Simulation summary

Task: estimate the SCAN0 result for 2H-ZnS (under uniaxial strain of +0.75% in the [1-100] direction).
Answer: theoretical E_g 4.41 eV
As measured, unstrained ZnS (2H, P63mc) has a band gap of 3.89 eV.

Q: What does r²SCAN give for CdZnSi2As4 (space group I-4) (biaxially strained by +2% in the (100) plane, cell otherwise fixed) (remark: without LO-TO splitting)?
A: The highest phonon wavenumber at q = 0 (without LO–TO splitting) is 373 cm-1.

Q: What does GGA-PBEsol give for Li3F2Cl (space group P-3m1)?
A: The compression modulus is 54 GPa.

Q: What does GFN1-xTB (tight binding) give for InB4NAs4 (space group R3m)?
A: The lowest optical-branch frequency at the BZ center (negative for an imaginary mode) is 51.54 cm-1.

Task: estimate the DD-r2SCANH result for InGa3P2As2 (space group R3m) (under +3.38% shear between [0001] and [1-100]).
Answer: theoretical E_g 1.04 eV

Task: estimate the rVV10 result for PbCd2SeTe2 (space group P3m1) (on the lattice of PbGe2SeTe2).
Answer: theoretical E_g 0.00 eV

Q: What does HSE06 give for AlB2-type TaB2 (space group P6/mmm) ((10-10) plane strained biaxially by +1.2%)?
A: The mean atomic volume is 9.2 Å^3/atom.
As measured, unstrained TaB2 (P6/mmm) has a volume of 8.93 Å³/atom (diffraction).

Task: estimate the HSE06 result for Al2B4As3P3 (space group Cm).
Answer: mean interatomic distance between arsenic and its 3 nearest neighbouring atoms 2.161 Å and mean interatomic distance between phosphorus and its 3 nearest neighbouring atoms 2.086 Å

Task: estimate the r²SCAN result for WCo3Si4 (space group R3).
Answer: crystal density 8.303 g/cm^3, average nearest-neighbor distance ⟨d_NN⟩ 2.309 Å, cell parameter a 6.398 Å, unit-cell parameter c 8.005 Å and ⟨d_NN⟩ (W site, 13-fold coordination) 2.635 Å

Task: estimate the AK13 result for Sr2Mg3O5 (space group Immm) (+1.6% [001] uniaxial strain, lateral dimensions fixed).
Answer: ⟨ε_∞⟩ 3.201 and polarization-averaged long-wavelength refractive index 1.789

Task: estimate the SevenNet-0 (machine-learned potential) result for NiPt (space group Pm-3m) (remark: without LO-TO splitting).
Answer: highest phonon wavenumber at q = 0 (without LO–TO splitting) 177 cm-1

Q: What does SCAN0 give for MgHg5Se4Te2 (space group P3m1)?
A: The theoretical E_g is 0.58 eV.

Task: estimate the HISS+SOC result for Nb2Pt (space group I4/mcm) (biaxially strained by +1.6% in the (001) plane, cell otherwise fixed).
Answer: density of electronic states g(E) within roughly 0.2 eV on either side of the Fermi level 0.547 states/eV per atom, total energy per atom referenced to zero strain 15.87 meV atom⁻¹ and average in-plane normal stress (+ tensile, − compressive) 8.797 GPa

Task: estimate the HSE06 result for AuIn3As2Te2 (space group P-4m2) (at p = 6 GPa).
Answer: mean atomic volume 28.1 Å^3/atom

Q: What does LDA give for In2SnSb (space group R3m)?
A: The density of electronic states g(E) within roughly 0.2 eV on either side of the Fermi level is 0.462 states/eV per atom and the average band velocity magnitude at E_F is 7.775 10⁵ m/s.

Task: estimate the r²SCAN result for InGaTe2 (space group P3m1) (remark: doubtful: it includes the strain energy of another functional's geometry).
Answer: heat of formation -0.43 eV/atom

Task: estimate the r²SCAN result for ordered Ga0.2Al0.8N (space group I4/m) (at p = 4 GPa).
Answer: theoretical lowest direct bandgap 4.665 eV

Q: What does PBE0 give for AlB2P2As (space group Imm2) (at p = 5 GPa)?
A: The theoretical lowest direct bandgap is 1.710 eV.

Task: estimate the HSE06 result for MgCuAs (space group P63/mmc) (remark: doubtful).
Answer: theoretical lowest direct bandgap 0.370 eV

Task: estimate the GGA-PBEsol result for Ba2RuSnO6 (space group P4/mmm).
Answer: heat of formation -2.06 eV/atom

Q: What does HSE06 give for CTiV (space group P3m1) (3 + 3 superlattice)?
A: The density of electronic states g(E) within roughly 0.4 eV on either side of the Fermi level is 0.522 states/eV per atom.

Q: What does rSCAN give for Na2SnZrSe3S (space group Pm) (remark: doubtful: it includes the strain energy of another functional's geometry)?
A: The heat of formation is -1.27 eV/atom.

Q: What does HSE06 give for NiAuIn2 (space group P-3m1)?
A: The theoretical E_g is 0.00 eV.

Task: estimate the HSE06+D3 result for Bi2STeI2 (space group P3m1).
Answer: crystal density 6.380 g/cm^3, average nearest-neighbor distance ⟨d_NN⟩ 2.997 Å, cell parameter a 4.243 Å, unit-cell parameter c 13.88 Å and ⟨d_NN⟩ (I site, 3-fold coordination) 3.236 Å